AsTe$_{2}$ in C2/m, monoclinic; r²SCAN+D4; cell volume per atom 30.5 A^3/atom
Al3SbTe3 in Pna21; r²SCAN+rVV10; cell volume per atom 31.3 A^3/atom
indium bismuth antimonide (In$_{2}$BiSb) in I$\bar{4}$2d, tetragonal; r²SCAN+rVV10; cell volume per atom 36.2 A^3/atom
Mg6ZnIn5 in P2/m; DFT-r2SCAN; cell volume per atom 21.8 A^3/atom
PaOI$_{3}$ in Pnma, orthorhombic; r²SCAN+rVV10; cell volume per atom 34.8 A^3/atom
Zn$_{2}$AsI in I$\bar{4}$2d, tetragonal; DFT-r2SCAN; cell volume per atom 27.4 A^3/atom
Bi$_{16}$GeSi$_{11}$O$_{47}$(O$_{2}$) in P1, triclinic; DFT-HSE06; cell volume per atom 14.7 A^3/atom
mercury molybdenum iodide (Hg$_{2}$Mo$_{3}$I$_{8}$) in P$\bar{1}$, triclinic; r²SCAN+rVV10; cell volume per atom 34.3 A^3/atom
Na$_{6}$Li$_{16}$Au$_{7}$ intermetallic in Fm$\bar{3}$m, cubic; DFT-r2SCAN; cell volume per atom 18.9 A^3/atom
Ta7V7MoO37(TeO3) in Cm; r²SCANh; cell volume per atom 16.2 A^3/atom
magnesium scandium aluminum oxide (MgSc$_{4}$Al$_{6}$O$_{16}$) in Cm, monoclinic; DFT-r2SCAN; cell volume per atom 11.1 A^3/atom
Si$_{5}$As$_{6}$O$_{25}$ in R3, rhombohedral; DFT-r2SCAN; cell volume per atom 13.3 A^3/atom
Ti2Fe2Os2AlSb in P-4m2; DFT-r2SCAN; cell volume per atom 13.9 A^3/atom
Sr3LaAl8 in Pmm2; DFT-r2SCAN; cell volume per atom 24.9 A^3/atom
VFeRuAl intermetallic in P4/nmm, tetragonal; DFT-r2SCAN; cell volume per atom 12.3 A^3/atom
potassium protactinium fluoride (K$_{2}$PaF$_{7}$) in C2/c, monoclinic; r²SCAN+rVV10; cell volume per atom 14.8 A^3/atom; vs observed: volume 15.44 Å³/atom (diffraction)
CuPdSi$_{2}$O$_{6}$ in Pmna, orthorhombic; r²SCAN+U+rVV10; cell volume per atom 11.7 A^3/atom
rubidium molybdenum oxide (RbMoO$_{3}$) in Pm$\bar{3}$m, cubic; r²SCAN+rVV10; cell volume per atom 12.4 A^3/atom
copper bromide (CuBr) in Pnma, orthorhombic; HSE06+D3; cell volume per atom 21.1 A^3/atom; vs observed: CuBr (F-43m): volume 23.09 Å³/atom (diffraction)
Hg3Ga2S6 in P21; DFT-r2SCAN; cell volume per atom 23.8 A^3/atom
cesium bismuth sulfide (Cs$_{2}$BiS$_{2}$) in Pc, monoclinic; r²SCAN+rVV10; cell volume per atom 38.4 A^3/atom
Cs$_{5}$AsS$_{4}$F$_{2}$ in Amm2, orthorhombic; HSEsol; cell volume per atom 35.2 A^3/atom
SnGeO3 in R-3; DFT-PBEsol; cell volume per atom 14.9 A^3/atom
nickel cobalt oxide (Ni$_{7}$Co$_{2}$O$_{10}$) in P$\bar{1}$, triclinic; r²SCAN+U; cell volume per atom 9.3 A^3/atom